crystal & symmetry & system & method & remark & result & observed \\
\hline
MgCdSn2O6 & R3 & - & r2SCAN & without LO-TO splitting & highest-frequency Γ mode without LO–TO splitting 703 cm-1 & - \\
Cs4Cu4Te3Se & Cm & [100] axis strained uniaxially by -3% & TM & - & theoretical minimum direct band gap 1.551 eV & - \\
alpha-V2O5 & - & - & HSE06 & - & theoretical minimum direct band gap 3.747 eV & smallest direct gap = 2.3 eV (powder, diffuse reflectance) \\
alpha-BeO & - & -2.25% strain along [0001], no Poisson relaxation & r2SCAN & - & mean nearest-neighbour distance 1.627 Å; shortest O–neighbor distance in the first coordination shell 1.627 Å; distance from oxygen to the furthest atom in its first coordination sphere 1.638 Å & - \\
scheelite ZrGeO4 & - & (001) biaxial strain, ε = +0.75% & rigid-ion Morse (force field) & - & volume per atom 11 Å³ per atom & unstrained ZrGeO4 (I41/a): volume = 10.41 Å³/atom (diffraction) \\
Mo3Nb & Cmcm & in the Ta3Nb lattice & r2SCAN & - & theoretical E_gap 0.0 eV & - \\
Pd2Cl5F3 & Cm & -3.6% biaxial strain in the (001) plane, other dimensions held & CHGNet 0.3.0 (machine-learned potential) & without LO-TO splitting & highest-frequency Γ mode without LO–TO splitting 462 cm-1 & - \\
CdAlGaSe2Te2 & C2 & - & MACE-MPA-0 (machine-learned potential) & without LO-TO splitting & highest-frequency Γ mode without LO–TO splitting 311 cm-1 & - \\
MgY2SnN4 & I-42m & - & r2SCAN & without LO-TO splitting & highest-frequency Γ mode without LO–TO splitting 612 cm-1 & - \\
ScBiS & P4/nmm & - & LDA & - & volume per atom 23 Å³ per atom & - \\
Mn2CoZn & P4mm & at 5 GPa & PET-OMat-S (machine-learned potential) & - & volume per atom 11 Å³ per atom & - \\
B6Ge & R-3m & - & r2SCAN & - & enthalpy of formation 0.1 eV/atom & - \\
AuAgIn3Sn & Pmm2 & - & HISS & without LO-TO splitting & highest-frequency Γ mode without LO–TO splitting 149 cm-1 & - \\
Mg2STe & P3m1 & - & LDA & - & electron effective mass 0.23 m₀ & - \\
LaYH4 & P4/nmm & SL with (m, n) = (2, 2) & PBEsol & - & bulk modulus K 75 GPa & - \\
RbSrMg4 & F-43m & - & PBEsol & - & bulk modulus K 21 GPa & - \\
LuNbS4 & P2/c & - & HSE06 & - & wavenumber of the lowest-lying optical phonon at the Brillouin zone centre (negative if imaginary) 65.21 cm-1 & - \\
B2 NiMn & - & +1.6% strain along [110], no Poisson relaxation & HSEsol & without LO-TO splitting & highest-frequency Γ mode without LO–TO splitting 267 cm-1 & - \\
Ga2TaAsO8 & Cmmm & - & r2SCAN & - & cell length a 6.301 Å; cell parameter along the b axis 6.522 Å; lattice parameter c 5.947 Å; density 7.111 g/cm^3; mean nearest-neighbour distance 1.888 Å & - \\
HgZnSeS & Cc & - & r2SCAN & without LO-TO splitting & highest-frequency Γ mode without LO–TO splitting 305 cm-1 & - \\
D019 Fe3Ga & P63/mmc & +1.6% uniaxial strain along [0001] & LDA & - & volume per atom 11 Å³ per atom & unstrained Fe3Ga (Pm-3m): volume = 12.67 Å³/atom (diffraction) \\
TaAgAl & I4mm & on the lattice of TaPtAl & r2SCAN & - & mean nearest-neighbour distance 2.684 Å; average Ag-site bond length (12 nearest neighbors) 2.808 Å & - \\
PtNi3 & R-3m & - & PET-OMat-S (machine-learned potential) & - & wavenumber of the lowest-lying optical phonon at the Brillouin zone centre (negative if imaginary) 74.70 cm-1 & - \\
ScGaAlN3 & P3m1 & [1-100] axis strained uniaxially by -1% & OFR2 & - & strain energy E_s 1.265 meV atom⁻¹; uniaxial stress σ (positive in tension) -4.045 GPa & - \\